Simulation summary

| formula | space group | system | theory | remark | result | measured |
|---|---|---|---|---|---|---|
| VSnSe4 | P2/m | freestanding sheet, 2-layer | PBE+D3(BJ) | - | mean distance to the nearest neighbour 2.533 Å; height between the outermost atoms 8.971 Å; mean spacing of the layers 5.816 Å | - |
| TaMoN2 (11-20) surface | P3m1 | 9.2 Å slab | PBE | - | density of states within about 0.2 eV of the Fermi level 0.373 states/eV per atom | - |
| HfSiC2 | R3m | neutral hafnium-site vacancy (V(Hf)), 28-site supercell, all Δμ = 0 relative to the elemental phases | PBE | - | formation energy 7.0 eV | - |
| thortveitite-type indium digermanate (110) surface | C2/m | 16.0 Å slab | PBE | - | calculated band gap 1.5 eV | bulk In2Ge2O7 (C2/m): band gap 4.43 eV |
| BiSbTe3 | - | sheet | r²SCAN | doubtful | electron affinity 4.3 eV | - |
| Li5NCl2 (11-20) surface | R-3m | 3.6 Å slab | r²SCAN+D3(BJ) | - | electron affinity 1.6 eV | - |
| wurtzite boron monophosphide (10-10) surface | - | 11.0 Å slab | HSE06@PBE | - | electron affinity 4.1 eV | - |
| ScHf2C3 | P-3m1 | - | SevenNet-0 (machine-learned potential) | without LO-TO splitting | highest zone-center phonon frequency 705 cm-1 | - |
| SrPtAs | P63/mmc | (11-20) surface, 4.3 Å film | PW91 | - | calculated band gap 0.0 eV | bulk SrPtAs (P63/mmc): band gap 0 eV (a metal, no gap) |
| Fe8SnGeSi6 | R3 | - | PET-OMat-S (machine-learned potential) | - | volume 12 Å³/atom | - |
| NbZrCN (110) surface | P4/mmm | 9.0 Å slab | PBE | doubtful: it includes the strain energy of another functional's geometry | surface energy 1.4 J/m2 | - |
| A15 Mo3Ir | - | - | LDA | - | density of states within about 0.4 eV of the Fermi level 1.077 states/eV per atom | - |
| Hf2Al3 | Fdd2 | - | LDA | doubtful: it includes the strain energy of another functional's geometry | formation energy -0.4 eV/atom | - |
| Fe3Ni2 (001) surface | Immm | 6.7 Å slab | vdW-DF-cx | - | work function 4.0 eV | - |
| Sn3PtTe8 (10-10) surface | P-3m1 | 11.1 Å slab | PBEsol | doubtful: it includes the strain energy of another functional's geometry | surface energy 0.5 J/m2 | - |
| MnRhP4 (110) surface | P2/m | 4.8 Å slab | r²SCAN | doubtful | surface energy 0.8 J/m2 | - |
| Si2SnGeO8 | Cmm2 | neutral Si vacancy (site 2 of 2), 24-atom cell | PBEsol | doubtful: the moment doesn't fit the electron count, so bands are partly filled on this k-mesh | net spin moment of the cell 3.876 μB; largest spin moment on one atom 0.473 μB | - |
| ScTaMo4 | F-43m | scandium-site hafnium (Hf(Sc)), 1 of 4 replaced | PBE | - | density of states within about 0.4 eV of the Fermi level 0.578 states/eV per atom | - |
| elemental sodium (Na) | Im-3m | - | PBEsol | - | volume 36 Å³/atom | volume 37.71 Å³/atom (5 K, diffraction) |
| BaCuP | P6_3/mmc | - | LDA | - | lattice constant a 4.090 Å; lattice constant c 9.152 Å | a = 4.239 Å (X-ray diffraction) |
| Pt3SSe5 | P31m | freestanding sheet, 2-layer | HSE06 | - | calculated band gap 0.8 eV | - |
| delta-molybdenum mononitride | P6_3mc | molybdenum-site niobium (Nb(Mo)) (site 1 of 2), 1 of 16 replaced | r²SCAN | doubtful: it includes the strain energy of another functional's geometry | substitution energy -1.3 eV | - |
| BaSrTi2O6 | Amm2 | N substituting for O (site 3 of 3), 16.7% N | PBEsol | - | net spin moment of the cell 1 μB; largest spin moment on one atom 0.467 μB | - |
| TiZrSnSiO8 | P-1 | - | MACE-MPA-0 (machine-learned potential) | - | bulk modulus 209 GPa | - |